Simulation summary

| Formula | Space group | System | Theory | Remark | Result | lab value |
|---|---|---|---|---|---|---|
| Sn4S5Se3 | Cm, no. 8 | +1.6% strain along the [100] axis, no transverse cell relaxation | GGA-PBEsol | - | average electron effective mass 0.37 m₀ | - |
| Sn2Cs2Cl3Br3 | Pmm2, no. 25 | (001)-plane biaxial strain: -1.2% | MS2 | - | harmonic mean of the directional hole effective masses 0.101 m₀ | - |
| luzonite AlGa3As4 | P-43m | - | GFN1-xTB (tight binding) | without LO-TO splitting | top zone-centre optical mode 314 cm^-1 | - |
| Sn2Si3Ge5 | I-4m2, no. 119 | (001) biaxial strain, ε∥ = +2.4%, ε⊥ = 0 | HSE | - | calculated minimum direct band gap 0.610 eV | - |
| HfTi2PbO6 | P4/mmm, no. 123 | - | GGA-PBEsol | - | density of electronic states g(E) within roughly 0.2 eV on either side of the Fermi level 0.295 states/eV per atom | - |
| Pd2Ni2GeSi | P-6 | +1.8% shear strain between [0001] and [1-100] | GGA-PBE | - | average distance from each atom to its closest neighbor 2.397 Å; min. Ge–1NN distance 2.387 Å; maximum distance from Ge to its first-shell neighbors 2.699 Å | - |
| Al2CuAg | P-6m2, no. 187 | - | r²SCAN | - | ΔHf -0.1 eV per atom | - |
| BVSi2 | R3m | at 2 GPa | GGA-PBEsol | - | volume per atom 12 Å3/atom | - |
| Co3Gd3C | Fd-3m, no. 227 | - | PBE+U | - | net spin moment 2.7 μB per atom | - |
| Ru2SrPbO6 | Fm-3m, no. 225 | at 3 gigapascals | GGA-PBEsol | doubtful: the k-mesh, or the interpolation on it, may be too coarse | net spin moment 0.3 μB per atom | - |
| GaSb2P3 | I-4m2 | - | GGA-PBEsol | without LO-TO splitting | top zone-centre optical mode 342 cm^-1 | - |
| Pd9In2Sn | P-3m1 | - | GGA-PBEsol | - | volume per atom 16 Å3/atom | - |
| ZnCd | P-6m2, no. 187 | - | GGA-PBE | - | lattice parameter a 2.913 Å; c-axis length 5.248 Å; calculated density 7.652 g cm⁻³; average distance from each atom to its closest neighbor 2.913 Å | - |
| BiSbS3 | - | sheet, on the lattice of BiSbSe3 | GGA-PBEsol | doubtful | ionisation energy 6.2 eV | - |
| ZrTiN2 | P-3m1 | on the lattice of ZrMoN2 | SCAN | - | calculated Eg 0.0 eV | - |
| GaMo4Se8 | F-43m, no. 216 | (110)-plane biaxial strain: -1.2% | GGA-PBEsol | - | volume per atom 20 Å3/atom | unstrained GaMo4Se8 (F-43m): volume = 20.26 Å³/atom (diffraction) |
| Tl4O3 | - | freestanding sheet | vdW-DF-cx | - | ionisation energy 4.5 eV | - |
| PbSn4GeTe6 | C2/m, no. 12 | - | HSEsol | - | calculated minimum direct band gap 0.418 eV | - |
| TiW3NbN5 | P3m1, no. 156 | - | MACE-MPA-0 (machine-learned potential) | - | ΔHf -0.7 eV per atom | - |
| Ta3Nb3C2P4 | P-3m1 | - | MACE-MPA-0 (machine-learned potential) | without LO-TO splitting | top zone-centre optical mode 535 cm^-1 | - |
| ScNbO4 | Cmmm | -0.75% uniaxial strain along [100] | MACE-MPA-0 (machine-learned potential) | - | lowest q = 0 optical phonon frequency ν_opt (minus sign if imaginary) -151.0 cm^-1 | - |
| Ti2CaSrO6 | P4mm, no. 99 | (001)-plane biaxial strain: +2.4% | GGA-PBEsol | doubtful | average distance from each atom to its closest neighbor 2.065 Å; min. Sr–1NN distance 2.697 Å; maximum distance from Sr to its first-shell neighbors 2.864 Å | - |
| wurtzite BP | P63mc | - | GFN1-xTB (tight binding) | - | calculated minimum direct band gap 2.622 eV | BP (F-43m): smallest direct gap = 4.25 eV (film, photo- and electroreflectance) |
| Ge2ZrHfO6 | P4/mmm, no. 123 | - | DFT-LDA | - | calculated minimum direct band gap 1.335 eV | - |